compound & space group & case & functional & calculated smallest direct gap [eV] & experiment \\
\hline
As1 Cs1 I4 & No. 65 & - & SCAN & 1.169 & - \\
Ga4As3P & P-43m & - & PBE & 0.478 & Ga4As3P (alloy, F-43m): band gap 1.72 eV (film, photoluminescence) \\
Si4 Sn1 & No. 160 & +1.2% biaxial strain in the (0001) plane & HSE06 & 0.798 & - \\
C1 Ge1 O1 Sr1 & No. 156 & - & HSE06 & 2.351 & - \\
Al2 P1 Sb1 & No. 160 & +3.6% shear strain between [1-100] and [11-20] & PBEsol & 0.244 & - \\
Ge3 O8 Si1 & No. 10 & at 10 GPa & vdW-DF-C09 & 2.535 & - \\
F6 Pt1 Zn1 & No. 166 & - & PBEsol & 2.641 & - \\
defect chalcopyrite ZnIn$_2$Te$_4$ & - & -1% biaxial strain in the (001) plane & HSE06@PBE & 1.636 & unstrained ZnIn2Te4 (I-4): smallest direct gap 1.87 eV (reflectivity) \\